* NaLiZnTe$_{2}$ [P3m1], -1.5% biaxial strain in the (0001) plane: hybrid DFT (HSE06) a-axis lattice constant 4.404 Å, c-axis lattice parameter 7.724 Å, mass density 4.487 g/cm^3, mean distance to the closest neighbouring atom 2.760 Å, shortest Li nearest-neighbour distance 2.665 Å, largest Li–ligand distance in the first coordination shell 3.137 Å
* CaYB$_{2}$S$_{6}$ [R$\bar{3}$]: DFT (r2SCAN) a-axis lattice constant 6.159 Å, c-axis lattice parameter 20.84 Å, mass density 2.496 g/cm^3, mean distance to the closest neighbouring atom 2.004 Å, shortest Ca nearest-neighbour distance 2.840 Å, largest Ca–ligand distance in the first coordination shell 2.840 Å
* BaRu$_{2}$SiP [I4mm], -3% uniaxial strain along [001]: DFT (r2SCAN) a-axis lattice constant 4.178 Å, c-axis lattice parameter 11.33 Å, mass density 6.694 g/cm^3, mean distance to the closest neighbouring atom 2.546 Å, shortest Ru nearest-neighbour distance 2.314 Å, largest Ru–ligand distance in the first coordination shell 2.347 Å
* YTeF [P6$_{3}$/mmc]: hybrid DFT (HSE06) a-axis lattice constant 4.157 Å, c-axis lattice parameter 19.63 Å, mass density 5.325 g/cm^3, mean distance to the closest neighbouring atom 2.708 Å, shortest Y nearest-neighbour distance 2.400 Å, largest Y–ligand distance in the first coordination shell 3.015 Å
* C$_{4}$H$_{4}$N$_{6}$S$_{2}$ [C2/c], at 4 GPa: r²SCAN+D3(BJ) a-axis lattice constant 12.83 Å, unit-cell parameter b 5.737 Å, c-axis lattice parameter 9.844 Å, mass density 2.149 g/cm^3, mean distance to the closest neighbouring atom 1.244 Å, shortest N nearest-neighbour distance 1.045 Å; vs observed: C4H4N6S2 (C2/c): a = 14.052, b = 6.404, c = 9.928 Å (single crystal, 293 K, single-crystal X-ray diffraction, on the paper's own axes)
* Mg$_{2}$Pd$_{5}$P$_{2}$ [P4/mmm]: DFT (r2SCAN) a-axis lattice constant 4.055 Å, c-axis lattice parameter 8.376 Å, mass density 7.750 g/cm^3, mean distance to the closest neighbouring atom 2.467 Å
* Rb$_{2}$K$_{2}$AuBr$_{2}$Cl [P2/m], +2.4% biaxial strain in the (001) plane: hybrid DFT (HSE06) a-axis lattice constant 8.534 Å, unit-cell parameter b 4.897 Å, c-axis lattice parameter 8.209 Å, mass density 3.315 g/cm^3, mean distance to the closest neighbouring atom 3.395 Å, shortest K nearest-neighbour distance 3.378 Å
* MgAg$_{2}$SiSSe$_{3}$ [Cm]: hybrid DFT (HSE06) a-axis lattice constant 8.002 Å, unit-cell parameter b 8.105 Å, c-axis lattice parameter 7.202 Å, mass density 4.576 g/cm^3, mean distance to the closest neighbouring atom 2.340 Å, conventional-cell β 123.4 °
* In$_{3}$GaAsSb$_{3}$ [R3m]: DFT-PBEsol a-axis lattice constant 4.465 Å, c-axis lattice parameter 43.81 Å, mass density 5.628 g/cm^3, mean distance to the closest neighbouring atom 2.690 Å, shortest As nearest-neighbour distance 2.636 Å, largest As–ligand distance in the first coordination shell 2.697 Å
* Rb2FeF5 [P4/mmm], -3% uniaxial strain along [001]: hybrid DFT (HSE06) a-axis lattice constant 6.366 Å, c-axis lattice parameter 3.847 Å, mass density 3.427 g/cm^3, mean distance to the closest neighbouring atom 2.187 Å, shortest F nearest-neighbour distance 1.923 Å, largest F–ligand distance in the first coordination shell 1.923 Å
* calcium squarate [I4$_{1}$/amd]: hybrid DFT (HSE06) a-axis lattice constant 6.936 Å, c-axis lattice parameter 10.24 Å, mass density 2.050 g/cm^3, mean distance to the closest neighbouring atom 1.367 Å; vs observed: a = 6.878, c = 10.201 Å (SrADC type, tetragonal, 300 K, X-ray diffraction)
* strontium peroxide [Pnma]: DFT-PBEsol a-axis lattice constant 8.201 Å, unit-cell parameter b 4.873 Å, c-axis lattice parameter 5.145 Å, mass density 3.864 g/cm^3, mean distance to the closest neighbouring atom 1.824 Å, shortest O nearest-neighbour distance 1.495 Å; vs observed: SrO2 (tetragonal, I4/mmm): density = 4.78 g/cm³ (298 K)
* dimorphite (As4S3) [Pnma], -1% biaxial strain in the (001) plane: HSE06+D3 a-axis lattice constant 9.259 Å, unit-cell parameter b 8.074 Å, mean distance to the closest neighbouring atom 2.213 Å, shortest S nearest-neighbour distance 2.208 Å, largest S–ligand distance in the first coordination shell 2.236 Å; vs observed: As4S3 (Pnma): a = 9.12, b = 7.99, c = 10.1 Å (diffraction, on the paper's own axes)
* HoAl$_{2}$ [Fd$\bar{3}$m]: DFT-PBEsol (remark: not the ground state) a-axis lattice constant 7.766 Å, mass density 6.210 g/cm^3, mean distance to the closest neighbouring atom 2.904 Å, shortest Al nearest-neighbour distance 2.746 Å, largest Al–ligand distance in the first coordination shell 2.746 Å; vs observed: a = 7.81 Å, density = 6.095 g/cm³ (X-ray density)
* In$_{3}$GaAs$_{2}$Sb$_{2}$ [Pmm2]: DFT (r2SCAN) a-axis lattice constant 4.389 Å, unit-cell parameter b 4.413 Å, c-axis lattice parameter 12.50 Å, mass density 5.539 g/cm^3, mean distance to the closest neighbouring atom 2.655 Å, shortest As nearest-neighbour distance 2.557 Å
* Hf$_{3}$Te$_{2}$ [I4/mmm]: r²SCAN+D3(BJ) a-axis lattice constant 3.678 Å, c-axis lattice parameter 18.19 Å, mass density 10.67 g/cm^3, mean distance to the closest neighbouring atom 2.933 Å, shortest Te nearest-neighbour distance 2.911 Å, largest Te–ligand distance in the first coordination shell 3.024 Å; vs observed: a = 3.684, c = 17.901 Å (cell quoted from ICSD entry 75936)
* Hf$_{2}$Ti$_{4}$NiSb [Pm], -0.8% biaxial strain in the (100) plane: DFT (r2SCAN) a-axis lattice constant 5.214 Å, unit-cell parameter b 5.122 Å, c-axis lattice parameter 5.209 Å, mass density 8.701 g/cm^3, mean distance to the closest neighbouring atom 2.572 Å, shortest Ti nearest-neighbour distance 2.442 Å
* Hf$_{4}$NbS$_{8}$Te$_{2}$ [P3m1], +1% uniaxial strain along [11-20]: r²SCAN+rVV10 a-axis lattice constant 3.641 Å, c-axis lattice parameter 30.48 Å, mass density 6.220 g/cm^3, mean distance to the closest neighbouring atom 2.571 Å, shortest Te nearest-neighbour distance 2.822 Å, largest Te–ligand distance in the first coordination shell 2.869 Å
* Zr$_{2}$TiCo$_{3}$Cu$_{6}$ [Fmmm]: DFT (r2SCAN) a-axis lattice constant 5.018 Å, unit-cell parameter b 8.222 Å, c-axis lattice parameter 15.06 Å, mass density 8.428 g/cm^3, mean distance to the closest neighbouring atom 2.459 Å
* BaAg$_{2}$CuF$_{8}$ [I$\bar{4}$], at 5 GPa: DFT (r2SCAN) a-axis lattice constant 5.876 Å, c-axis lattice parameter 9.029 Å, mass density 6.058 g/cm^3, mean distance to the closest neighbouring atom 2.020 Å, shortest F nearest-neighbour distance 1.901 Å, largest F–ligand distance in the first coordination shell 1.936 Å
* Ag$_{3}$Mn$_{3}$VS$_{8}$ [R$\bar{3}$m], -0.75% biaxial strain in the (0001) plane: DFT-PBEsol a-axis lattice constant 6.711 Å, c-axis lattice parameter 19.39 Å, mass density 5.240 g/cm^3, mean distance to the closest neighbouring atom 2.427 Å, shortest V nearest-neighbour distance 2.370 Å, largest V–ligand distance in the first coordination shell 2.370 Å
* Au$_{3}$Ag$_{7}$ [C2/m]: DFT (r2SCAN) a-axis lattice constant 14.83 Å, unit-cell parameter b 4.079 Å, c-axis lattice parameter 5.849 Å, mass density 12.89 g/cm^3, mean distance to the closest neighbouring atom 2.897 Å, conventional-cell β 101.5 °
* CuCo$_{2}$CrO$_{4}$ [C2/m], +0.8% biaxial strain in the (001) plane: DFT-PBEsol a-axis lattice constant 11.57 Å, unit-cell parameter b 2.870 Å, c-axis lattice parameter 4.890 Å, mass density 6.160 g/cm^3, mean distance to the closest neighbouring atom 1.890 Å, shortest Cu nearest-neighbour distance 1.883 Å
* YUBi$_{2}$ [P4/mmm]: DFT-PBEsol a-axis lattice constant 4.415 Å, c-axis lattice parameter 6.225 Å, mass density 10.20 g/cm^3, mean distance to the closest neighbouring atom 3.112 Å
* tantala [Cmmm]: hybrid DFT (HSE06) a-axis lattice constant 3.836 Å, unit-cell parameter b 13.02 Å, c-axis lattice parameter 3.849 Å, mass density 7.634 g/cm^3, mean distance to the closest neighbouring atom 1.931 Å, shortest Ta nearest-neighbour distance 1.897 Å; vs observed: Ta2O5 (phase not stated): density = 8.02 g/cm³
* Fe2WCSn [P4/mmm], +1% biaxial strain in the (001) plane: DFT-PBEsol a-axis lattice constant 3.967 Å, c-axis lattice parameter 4.087 Å, mass density 11.00 g/cm^3, mean distance to the closest neighbouring atom 2.160 Å, shortest C nearest-neighbour distance 1.984 Å, largest C–ligand distance in the first coordination shell 2.043 Å
* gray arsenic: r²SCAN+D3(BJ) a-axis lattice constant 3.754 Å, mass density 5.742 g/cm^3, mean distance to the closest neighbouring atom 2.513 Å, shortest As nearest-neighbour distance 2.513 Å, largest As–ligand distance in the first coordination shell 2.513 Å; vs observed: a = 3.76, c = 10.55 Å (α (A7), hexagonal axes), density = 5.72 g/cm³ (grey metallic (rhombohedral))
* rhombohedral Cd5SSeTe3 [R3m, no. 160], 14% unlike-species pairs, R3m ordering: DFT (r2SCAN) a-axis lattice constant 4.486 Å, c-axis lattice parameter 54.88 Å, mass density 5.499 g/cm^3, mean distance to the closest neighbouring atom 2.707 Å
* tetragonal β-bismuth(III) oxide, +0.5% biaxial strain in the (001) plane: DFT (r2SCAN) a-axis lattice constant 7.890 Å, c-axis lattice parameter 5.616 Å, mass density 8.851 g/cm^3, mean distance to the closest neighbouring atom 2.122 Å, shortest O nearest-neighbour distance 2.117 Å, largest O–ligand distance in the first coordination shell 2.375 Å; vs observed: unstrained Bi2O3 (β, P-421c): a = 7.741, c = 5.634 Å; unstrained Bi2O3 (β, tetragonal, P-421c): density = 9.14 g/cm³
* Ga$_{3}$BAs$_{4}$ [Cm]: DFT (r2SCAN) a-axis lattice constant 12.77 Å, unit-cell parameter b 3.845 Å, c-axis lattice parameter 6.708 Å, mass density 5.312 g/cm^3, mean distance to the closest neighbouring atom 2.270 Å, conventional-cell β 99.55 °
* CoNiAgAl$_{3}$ [I4/mmm], I4/mmm order with 100% unlike pairs: DFT (r2SCAN) a-axis lattice constant 4.038 Å, c-axis lattice parameter 19.23 Å, mass density 6.492 g/cm^3, mean distance to the closest neighbouring atom 2.509 Å
* ZrWCoSi$_{2}$ [I$\bar{4}$m2], +1.5% biaxial strain in the (001) plane: DFT-PBEsol a-axis lattice constant 3.788 Å, c-axis lattice parameter 10.55 Å, mass density 8.556 g/cm^3, mean distance to the closest neighbouring atom 2.466 Å, shortest Zr nearest-neighbour distance 2.915 Å, largest Zr–ligand distance in the first coordination shell 2.915 Å